Simulation summary

When a Bi-for-Cd substitution (Bi(Cd)) in ilmenite cadmium metastannate (1 out of 8) is calculated with r²SCAN, the calculated widest band gap in the vicinity of the Fermi level is 1.743 eV and the calculated HOMO-LUMO gap is 0.000 eV. Measurements on undoped CdSnO3 (ilmenite, R-3) find a band gap of 3.07 eV.
When the neutral Au vacancy (V(Au)) in Ba2AuCu intermetallic (Amm2) (24-atom simulation cell, with respect to the elemental phases) is calculated with HSE (remark: doubtful: it includes the strain energy of another functional's geometry), the defect formation enthalpy ΔH_f is 1.7 eV.
We ran r²SCAN on Ta2NbIr intermetallic (P4_2/mmc) and found that its DOS within ~0.4 eV of E_F is 0.570 states/eV per atom.
When the (0 1 0) surface plane of HfPd8Al2 intermetallic (Immm) (10.3 Å thick film) is calculated with HISS (remark: doubtful: it includes the strain energy of another functional's geometry), the γ_surf is 1.8 J m-2.
When Nb2Ti3C5 (C2/m) is calculated with GGA-PBEsol, the Debye temperature Θ_D from the average sound velocity is 876.7 K.
When Cu2MgSiTe2S2 (Pmn2_1) is calculated with r²SCAN, the formation energy from the elements is -0.5 eV atom⁻¹.
When the neutral Ag vacancy (V(Ag)) (site 5 of 5) in Ag5CuAl4 intermetallic (Pm) (40-atom simulation cell, with respect to the elemental phases) is calculated with HSE (remark: doubtful: it includes the strain energy of another functional's geometry), the defect formation enthalpy ΔH_f is 0.8 eV.
We ran r²SCAN on the (110) surface of TlPS3 (Immm) (15.4 Å film) and found that its γ_surf is 0.1 J m-2.
We ran GGA-PBEsol on an Ag-for-Ni substitution (Ag(Ni)) in Ni2As (nickel arsenide) (Fm-3m) (1 out of 16) and found that its substitution energy E_sub is 1.4 eV.
We ran GGA-PBEsol on Y4In2O (yttrium indium oxide) (I4/mmm) and found that its DOS within ~0.4 eV of E_F is 0.596 states/eV per atom.
We ran SCAN on the (001) surface of LiO2 (Pbca) (11.0 Å film) and found that its IP is 5.3 eV.
When Zn2Al3MnS8 (zinc aluminum manganese sulfide) (R-3m) is calculated with GGA-PBEsol, the formation energy from the elements is -1.0 eV atom⁻¹.
When a freestanding sheet of Sb3Se4 (R-3m) (2-layer stack) is calculated with r²SCAN+rVV10, the work function Φ is 4.6 eV.
When a Cd-for-Sb substitution (Cd(Sb)) (4-fold site) in LaCu2Sb2 (lanthanum copper antimonide) (Cmme) (1 out of 12) is calculated with r²SCAN, the substitution energy E_sub is -0.1 eV.
When the (001) surface of scheelite-type CaMoO4 (I41/a) (8.5 Å film) is calculated with HSE, the calculated E_gap is 4.8 eV. Measurements on bulk CaMoO4 (I41/a) find a band gap of 4.76 eV (single crystal, optical absorption edge).
When W3S2Te2Se2 (Imm2) is calculated with vdW-DF-cx (remark: doubtful: it includes the strain energy of another functional's geometry), the ΔH_mix relative to W3S2Se4 (P-6m2) and W3S2Te4 (P-6m2) is -1.899 meV atom⁻¹.
When WV2IrO8 (tungsten vanadium iridium oxide) (Imm2) is calculated with r²SCAN, the DOS within ~0.4 eV of E_F is 0.227 states/eV per atom, the spin polarization P close to the Fermi level is 82.48 % and the maximum local spin moment is 1.431 μ_B.
When Cs2KInF4 (cesium potassium indium fluoride) (Cm) is calculated with r²SCAN, the hole conductivity effective mass (directional harmonic mean) is 2.591 mₑ, the polycrystalline shear modulus in the Voigt-Reuss-Hill approximation is 6.14 GPa, the modulus of elasticity (Hill average) is 16.68 GPa, the ΔH_mix relative to Cs3InF4 (R3m) and K3InF4 (R3m) is 26.77 meV atom⁻¹, the Poisson's ratio ν_H in the Hill approximation is 0.358 and the polycrystalline longitudinal elastic wave velocity v_l is 2.593 km/s.
We ran r²SCAN on the (1 0 0) surface plane of Hf3CoGe2 (hafnium cobalt germanide) (Pnma) (10.5 Å thick film) and found that its DOS within ~0.2 eV of E_F is 0.633 states/eV per atom.
When a Mg-for-Bi substitution (Mg(Bi)) (next to 3 S and 3 Te) in Bi3Sb3S4Te5 (P1) (1 out of 6) is calculated with DFT-LDA (remark: doubtful: it includes the strain energy of another functional's geometry), the substitution energy E_sub is -1.3 eV.
We ran GGA-PBEsol on a Sb-for-Si substitution (Sb(Si)) in langasite-type Sr3Fe3Si2NbO14 (1 out of 6) (remark: not the ground state) and found that its substitution energy E_sub is 5.9 eV.
When the (1 0 0) surface plane of SrMg4Ga2 intermetallic (Cmmm) (6.8 Å thick film) is calculated with PET-OMAD-S (machine-learned potential), the γ_surf is 0.8 J m-2.
We ran DFT-LDA on LaY2ScIn4 intermetallic (R-3m) and found that its DOS within ~0.2 eV of E_F is 0.655 states/eV per atom.
When a (001)-oriented slab of Y5AuTe4 (yttrium gold telluride) (slab thickness of about 9 Å, surface indexed in the ordered cell) is calculated with HSE, the calculated E_gap is 0.0 eV.
We ran HSE on the (0 1 0) surface plane of HgZnSe2 (mercury zinc selenide) (Cm) (10.3 Å thick film) and found that its calculated E_gap is 1.7 eV.
When SnPbSeTe (Pmm2) is calculated with r²SCAN, the a is 4.413 Å, the cell parameter along the b axis is 6.323 Å, the c-axis length is 8.995 Å, the density is 7.045 g/cm^3, the average nearest-neighbor distance is 3.018 Å and the average distance from Se to its 6 nearest neighbors is 3.106 Å.
We ran DFT-LDA on the (0 1 0) surface plane of ScZr5N6 (scandium zirconium nitride) (C2/m) (9.6 Å thick film) and found that its DOS within ~0.2 eV of E_F is 0.376 states/eV per atom.
We ran r²SCAN+rVV10 on a neutral Ni-on-Si antisite in HfNi4Si2 (P42/mnm) (28-atom cell) and found that its DOS within ~0.4 eV of E_F is 0.730 states/eV per atom.
We ran r²SCAN on V4GeSiN2 (P-6m2) and found that its average volume per atom is 11 Å³/atom.
We ran HSE on Nb6Mo5Ge (niobium molybdenum germanide) (Immm) (remark: doubtful: it includes the strain energy of another functional's geometry) and found that its formation energy from the elements is -0.2 eV atom⁻¹.
When a (100) film of Sc3SiSe (about 15 Å thick (on the ordered crystal's own axes), with Fe for the outermost Sc) is calculated with HSE, the magnetization M is 0.0 μB/atom.
We ran r²SCAN on the (100) surface of LaVNiP2 (I-4m2) (5.7 Å film) and found that its magnetization M is 0.4 μB/atom.